compound  space group  system  observed  theory  remark  result
trigonal RbCdSbCl₆  No. 149  -  -  PET-OMat-S+D3(BJ) (machine-learned potential)  -  formation energy -1.5 eV/atom
high-cristobalite aluminum phosphate  -  -  AlPO4 (P3221): volume 12.88 Å³/atom (298 K, diffraction)  r2SCAN-L  -  volume 17 Å³/atom
rhombohedral Si₃Ge₄  No. 166  -  -  DFT-HSE06  -  theoretical band gap 1.1 eV
triclinic K₂In₂Si₃GeO₁₂  No. 1  -  -  DFT-PBEsol  -  transverse speed of sound in a polycrystal 3.497 km/s; elastic Debye temperature 498.3 K
tetragonal Cs₂Na₂SeIBr  No. 107  -  -  DFT-PBEsol  -  volume 44 Å³/atom
4H-SnS2  P63mc  +1% biaxial strain in the (0001) plane  -  DFT (LDA)  -  energy relative to the unstrained cell 1.959 meV/atom; mean in-plane stress, positive in tension 1.399 GPa
cubic Li₆PO₅I  No. 216  -  -  SevenNet-0+D3(BJ) (machine-learned potential)  -  formation energy -2.2 eV/atom
monoclinic V₂Cu  No. 11  -  -  DFT-HSE06  -  formation energy 0.1 eV/atom
MnP-type nickel monosilicide  -  -  volume 12.09 Å³/atom (diffraction)  GFN1-xTB (tight binding)  doubtful: it relaxed to a cell whose proportions differ from the given one's by over 8%  volume 14 Å³/atom
Pt3Au2Cu  P-3m1  -  -  r2SCAN+rVV10  -  density of states within about 0.2 eV of the Fermi level 0.493 states/eV per atom
tetragonal Zn₂GeTe₄  No. 121  uniaxial strain ε = +1.5% along [100]  -  DFT-HSE06  -  theoretical smallest direct gap 1.831 eV; energy relative to the unstrained cell 0.706 meV/atom; uniaxial stress, positive in tension 0.486 GPa
rhombohedral TaNbMoP₃  No. 146  -  -  DFT-PBEsol  -  elastic constant C33 441.3 GPa; elastic constant C44 201.4 GPa; Poisson's ratio (Hill average) 0.242; longitudinal speed of sound in a polycrystal 6.809 km/s; transverse speed of sound in a polycrystal 3.972 km/s; elastic Debye temperature 531.3 K
CoSb2-type iridium pernitride  -  biaxial ε_∥ = +2.4%, (010) plane  -  DFT-r2SCAN  -  energy relative to the unstrained cell 28.41 meV/atom; mean in-plane stress, positive in tension 19.57 GPa
rhombohedral BaPbSe₂  No. 166  -  -  DFT-r2SCAN  -  theoretical band gap 2.0 eV
trigonal Li₂SrPbP₂  No. 164  -  -  DFT-r2SCAN  doubtful: two programs disagree under PBEsol  mean electron effective mass 0.21 m_e
tetragonal TaAgAl  No. 107  -  -  r2SCAN+D3(BJ)  -  theoretical band gap 0.0 eV
monoclinic SrH₂SnO₂BrCl  No. 8  -  -  DD-r2SCANH  -  theoretical band gap 4.8 eV
HfTiN2O  I4mm  -1.6% biaxial strain in the (110) plane  -  DFT-r2SCAN  without LO-TO splitting  highest zone-center phonon frequency 852 cm-1
rutile SnO2  P42/mnm  +1.2% uniaxial strain along [001]  unstrained SnO2 (P42/mnm): volume 11.92 Å³/atom (diffraction)  DFT-r2SCAN  -  volume 12 Å³/atom
tetragonal CuTl₃As₂Se₂  No. 115  -  -  DFT-PBEsol  -  volume 28 Å³/atom
tetragonal Rb₂NiBr₅  No. 107  -  -  SevenNet-l3i5 (machine-learned potential)  -  elastic constant C44 4.76 GPa; Poisson's ratio (Hill average) 0.353; longitudinal speed of sound in a polycrystal 2.109 km/s; transverse speed of sound in a polycrystal 1.004 km/s; elastic Debye temperature 102.2 K
orthorhombic MnNi₅  No. 65  [100], [010] shear strain component = +1.12%  -  MEAM (force field)  -  energy relative to the unstrained cell 0.465 meV/atom; shear stress 1.191 GPa
orthorhombic TiMoPtAl₃  No. 38  -  -  PET-OMat-S (machine-learned potential)  -  shear modulus (Hill average) 76.46 GPa; Young's modulus (Hill average) 196.3 GPa; Poisson's ratio (Hill average) 0.284; longitudinal speed of sound in a polycrystal 5.774 km/s; transverse speed of sound in a polycrystal 3.172 km/s; elastic Debye temperature 424.1 K
CuPN2  I-42d  -0.8% biaxial strain in the (110) plane  -  DFT-PBEsol  without LO-TO splitting  highest zone-center phonon frequency 988 cm-1